First-principles data

Q: What does r2SCAN+rVV10 give for hexagonal antiperovskite Ba3NaN?
A: The formation energy is -0.41 eV per atom.

Task: estimate the DFT (r2SCAN) result for HfAg2S3 (Cmce).
Answer: density 6.68 g/cm³, energy above competing phases 7 meV/atom and cohesive energy 4.45 eV/atom

Task: estimate the r2SCAN+rVV10 result for ordered K1.5Na0.5Se (Ibam).
Answer: shear modulus 8 GPa and Young's modulus 20 GPa

Task: estimate the DFT (r2SCAN) result for interstitial C in Ti4C3N (Pm-3m) (remark: sensitive to the k-mesh).
Answer: binding energy of one added C atom -3.99 eV

Task: estimate the r2SCAN+rVV10 result for CuRhLi2 (Pmmm).
Answer: mean energy of a set of vacancies 0.97 eV

Task: estimate the the study of doping limits (r2SCAN+rVV10, against HSE06's band edges) result for tetradymite-type Bi2Te2Se (R-3m).
Answer: n-type doping limit below the conduction-band bottom -0.27 eV and p-type doping limit above the valence-band top -0.16 eV

Task: estimate the r2SCAN+rVV10 result for tetrafluoroammonium tetrafluoroborate (Pbcm).
Answer: density 2.53 g/cm³, energy above competing phases -151 meV/atom and cohesive energy 3.42 eV/atom

Q: What does DFT (r2SCAN) give for the (411) surface of Rh12Ce4Si (Im-3m)?
A: The surface energy is 1.91 J/m².

Task: estimate the DFT (r2SCAN) result for the (100) surface of Hf3LiN4 (Pm-3m).
Answer: surface energy 1.49 J/m²

Q: What does a learned potential, on slabs that it relaxed and DFT didn't give for PdTiZr (Amm2)?
A: The mean surface energy of the equilibrium shape, from slabs that a learned potential relaxed and DFT didn't is 2.13 J/m², the share of the equilibrium shape on its main form of face, from slabs that a learned potential relaxed and DFT didn't is 15.8 %, the flatness of the equilibrium shape, from slabs that a learned potential relaxed and DFT didn't is 1.02, the elongation of the equilibrium shape, from slabs that a learned potential relaxed and DFT didn't is 1 and the sphericity of the equilibrium shape, from slabs that a learned potential relaxed and DFT didn't is 0.98.

Q: What does DFT (PBEsol) give for B2 GaCo?
A: The shear modulus is 80 GPa and the Young's modulus is 213 GPa.

Q: What does DFT (r2SCAN) give for the (111) surface of Ga2Ti6O (Fm-3m)?
A: The adsorption energy of whole H2 in r2SCAN is -0.53 eV.

Task: estimate the hybrid DFT (HSE06) result for KSnAs (P63mc).
Answer: calculated band gap 0.85 eV
Measurements on it find a band gap of 0.65 eV (powder, diffuse reflectance).

Task: estimate the HSE06+D3 result for GeTe2O6 (P2_1/c).
Answer: magnetic moment 0.00 μB per atom

Task: estimate the DFT (r2SCAN) result for Ag2Ba2Te3 (C2/m).
Answer: density 6.12 g/cm³, energy above competing phases 32 meV/atom and cohesive energy 3.61 eV/atom

Task: estimate the r2SCAN+rVV10 result for the (12-32) surface of Ca6N2Te3 (R-3c).
Answer: surface energy 0.85 J/m²

Q: What does r2SCAN+rVV10 give for Sc4As3Se (Cmmm)?
A: The shear modulus is 65 GPa and the Young's modulus is 158 GPa.

Task: estimate the hybrid DFT (HSE06) result for MgSiTeO6 (P-31c).
Answer: calculated band gap 5.41 eV

Q: What does DFT (r2SCAN) give for the (201) surface of V3Ta2C4 (C2/m)?
A: The work function is 3.76 eV.

Q: What does r2SCANh give for Ga15ScAs12P4 (R3m)?
A: The magnetic moment is 0.00 μB per atom.

Task: estimate the r2SCAN+rVV10, with faces that a learned potential relaxed and DFT didn't result for GaCu2BSe4 (I-4).
Answer: formation energy of a 5 nm particle, from slabs that a learned potential relaxed and DFT didn't -0.280 eV per atom

Task: estimate the r2SCAN+rVV10 result for In4GeSb2Te (I-42m).
Answer: volume 33.5 Å³ per atom

Q: What does DFT (r2SCAN) give for alpha-zirconium (spin-unpolarized)?
A: The density is 6.44 g/cm³, the cohesive energy is 5.67 eV/atom and the states at Fermi level is 0.766 per eV per atom.
As measured, Zr (P63/mmc) has a cohesive energy of 6.316 eV per atom (sublimation energy). As measured, Zr (α, hcp, P63/mmc) has a density of 6.52 g/cm³ (293 K).

Q: What does vdW-DF-cx give for Ta2Te (P4/nmm)?
A: The volume is 21.1 Å³ per atom.